PBEsol gives SrAs in #187 (wavelength: 633, thickness: 10) (remark: only rough, in a semimetal) an ω_p,mid/ω_p,max (principal values) of 0.33.

r2SCAN gives antiperovskite Mn3SnN in #221 (remark: the magnetic order is undecided) a largest atomic magnetic moment of 3.17 μ_B, a magnetization of 0.00 T, a spin polarization ratio at the Fermi energy (absolute value) of 0.0 % and an energy by which FM order is favored over the best competing order of -195 meV per magnetic atom. Experiment gives Mn3SnN (Pm-3m) an ordered moment of 2.5 μB (powder, for Mn, 250 K, neutron diffraction) and a saturation moment per atom of 0.396 μB (perovskite, ferromagnetic, per Mn atom).

r2SCAN gives Cs2CuAs in Cmcm (gap: HSE06, wavelength: 589, thickness: 500) a calculated E_P at the smallest direct gap of 0.27 eV.

r2SCAN+rVV10, from the Fermi surface gives La2H5 in #141 an average unscreened plasma frequency of 2.40 eV.

HSE06 predicts that spinel MgIn2O4 in Fd-3m has a calculated direct band gap of 3.54 eV.

r2SCAN predicts that Li2BeSi in P63/mmc has a ρ_ph(300 K) along the most conductive axis of 19.72 μΩ cm.

an optimally tuned hybrid (PBE-based, with a spin-orbit correction) gives NaAgRe2O8 in #82 a calculated smallest vertical gap minus fundamental gap at the optimally tuned hybrid level of 0.04 eV.

r2SCAN gives Rh2FeAl in Fm-3m a ΔE_f of -0.72 eV atom⁻¹.

Boltzmann equation in PET-MAD, on a structure that the potential relaxed and DFT didn't predicts that LaAuO3 in Pnma (temperature: 300) has an average lattice thermal conductivity at room temperature from the Boltzmann transport equation with a machine-learned potential of 5.29 W/(m·K), a lattice thermal conductivity along the most conductive direction at room temperature from the Boltzmann transport equation with a machine-learned potential of 8.36 W/(m·K), a κ_L along the lowest-κ direction at room temperature (MLIP, BTE) of 2.62 W/(m·K), a max-to-min anisotropy ratio of the phonon thermal conductivity at room temperature from BTE calculations with a machine-learned force field of 3.19, a κ_L,avg (300 K, isotopically pure, BTE, MLIP) of 5.30 W/(m·K) and a MLIP-BTE average phonon linewidth normalized by frequency at room temperature of 1.8 %.

r2SCAN predicts that RbCaI3 in #63 has a net spin moment of 0.00 Bohr magnetons per atom.

r2SCAN+rVV10 gives Rb2GeIBr3 in Cm a lowest zone-centre optical mode frequency of 33 cm^-1, a top of the phonon spectrum at Γ with the LO–TO correction applied of 180 cm^-1 and a mean wavenumber of the polar vibrational modes of 59 cm^-1.

Boltzmann equation in r2SCAN predicts that samarium(III) telluride in #62 (temperature: 300) has a directionally averaged lattice thermal conductivity κ_L at room temperature from the r2SCAN phonon BTE of 1.69 W/(m·K), a lowest directional κ_L at room temperature (r2SCAN) of 1.39 W/(m·K), a κ_L,max/κ_L,min (r2SCAN, 300 K) of 1.6, an average frequency-normalised phonon broadening at room temperature at the r2SCAN level of 1.2 % and a fractional contribution of intermode tunnelling to κ_ph at room temperature from the phonon Boltzmann equation in r2SCAN of 11 %.

r2SCAN+rVV10 predicts that RbLuSn2O6 in C2/m has a net spin moment of 0.00 Bohr magnetons per atom.

r2SCAN+rVV10 gives AgBrF4 in C2/m a compression modulus of 37 GPa.

r2SCAN gives iridium monoboride in #63 a hyperbolic window width ΔE of 0.00 eV, a chroma of 1, a lightness L* of 75, a colour coordinate a* of 1, a CIELAB yellow-blue coordinate b* of -1 and a minimum plasma energy over polarizations of 2.87 eV.

r2SCAN+rVV10 gives Cs2TeSe4 in #12 a net spin moment of 0.00 Bohr magnetons per atom.

PBE predicts that Ni2GaAl2 in #164 has a ΔE_f of -0.54 eV atom⁻¹.

r2SCAN predicts that ZrCu2Be3 in P6/mmm has a net spin moment of 0.00 Bohr magnetons per atom.

r2SCAN+D4 predicts that HfSeS in #156 (temperature: 300) has a maximum directional lattice thermal conductivity at room temperature from the Boltzmann transport equation with r2SCAN of 14.45 W/(m·K), a smallest principal value of the lattice thermal conductivity tensor at room temperature from r²SCAN with van der Waals interactions of 1.73 W/(m·K), a lattice thermal conductivity anisotropy ratio κ_max/κ_min at room temperature (BTE, r2SCAN) of 8.36, an isotopically pure average lattice thermal conductivity at room temperature (r2SCAN, BTE) of 10.29 W/(m·K), a ⟨Γ/ω⟩ (phonon BTE, r2SCAN, 300 K) of 3.2 % and a MFP below which phonons contribute 50% of κ_lat at room temperature (r²SCAN, BTE) of 70.4 nm.

PBEsol predicts that potassium cyanate in #62 has a volume per atom of 19.6 Å^3/atom.

r2SCAN gives RbScTe2 in R-3m a high-frequency dielectric constant of 6.88, a frequency of the lowest-lying optical mode of 68 cm^-1, a top of the phonon spectrum at Γ with the LO–TO correction applied of 244 cm^-1, a largest principal refractive index of 2.79 and a largest principal component of the Born dynamical charge on scandium of 4.52 e.

r2SCAN+rVV10, from the Fermi surface predicts that HoMo6Se8 in #148 has an average unscreened plasma frequency of 1.32 eV.

r2SCAN+D4 predicts that scandium oxychloride in #129 has a volume per atom of 16.1 Å^3/atom.

PBEsol, fully quasi-harmonic predicts that Sr2PmAlO5 in #99 has a fully quasi-harmonic average linear thermal expansivity at room temperature using the PBEsol functional of 12.4 ×10⁻⁶ K⁻¹.

r2SCAN predicts that SrPd3Sb in #99 has a ΔE_f of -0.68 eV atom⁻¹.

r2SCAN predicts that Rb2ZrV2O8 in #147 has a calculated density of 3.29 g/cc, an energy relative to competing phases of 11 meV atom⁻¹ and a cohesion energy of 5.83 eV atom⁻¹.

r2SCAN+rVV10 with independent particles and r2SCAN+rVV10's gap predicts that bismuth selenoiodide in #59 has an IPA optical dielectric constant of 13.93 and a polarization anisotropy of the absorption onset of 0.29 eV.

r2SCAN predicts that Ca4Al4Si4H3 in P3m1 has a largest atomic magnetic moment of 0.06 μ_B, a magnetization of 0.04 T and a spin polarization ratio at the Fermi energy (absolute value) of 1 %.

r2SCAN+rVV10 with independent particles and HSE06's gap gives RbHf2AsS3 in #8 (gap: HSE06, wavelength: 589, thickness: 500) an IPA optical dielectric constant of 8.19.

r2SCAN gives AgPbSeBr in P3m1 a volume per atom of 30.1 Å^3/atom.

r2SCAN predicts that LiZn2Al in #187 has a ρ(300 K) for 8 nm × 8 nm wire from r2SCAN of 17.3 μΩ cm.

r2SCAN predicts that ZrNSe in #164 has a net spin moment of 0.00 Bohr magnetons per atom.